With HISS, we obtain for CdMnPt$_2$ (P4/mmm, No. 123) a mean density of states in a window of roughly ±0.4 eV centred on E$_F$ of 0.236 states/eV per atom and a largest local spin magnetic moment μ$_{spin}$ of 4.518 Bohr magnetons.
With PET-OMAD-S (machine-learned potential), we obtain for HgPbSSe (P2/m, No. 10) a formation enthalpy of -0.28 eV/atom.
With r2SCAN, we obtain for AgAuBa$_4$N$_2$Rh$_2$ (P4/mmm, No. 123) (P4/mmm configuration, 100% heteroatomic pairs) a mean density of states in a window of roughly ±0.4 eV centred on E$_F$ of 0.398 states/eV per atom and a relative energy vs. I4/mmm ordering of -0.100 meV/atom.
With r2SCAN+rVV10, we obtain for Ti2Ir2Co2MgGa (P-4m2) an atomic volume of 13.6 Å^3/atom.
Calculations on L21 Co$_2$FeGe (under biaxial strain of -2% in the (110) plane) with LDA yield a magnetic moment per atom of 1.25 Bohr magnetons per atom. Measurements on unstrained Co2FeGe (Fm-3m) find a saturation moment per atom of 1.42 μB (polycrystal, saturation magnetisation at 5 K).
Calculations on C$_4$Ge$_5$Si$_7$ (Pm, No. 6) (pressure: 10 GPa) with PBEsol yield a mean density of states in a window of roughly ±0.4 eV centred on E$_F$ of 0.121 states/eV per atom.
Calculations on Al$_3$Ge$_2$NiY$_3$ (P$\bar{6}$2m, No. 189) with MACE-MPA-0 (machine-learned potential) yield an atomic volume of 19.6 Å^3/atom. As measured, it has a volume of 19.31 Å³/atom (diffraction).
Calculations on CoNi4Ru2Al4 (P3m1) with PBEsol yield an atomic volume of 12.6 Å^3/atom.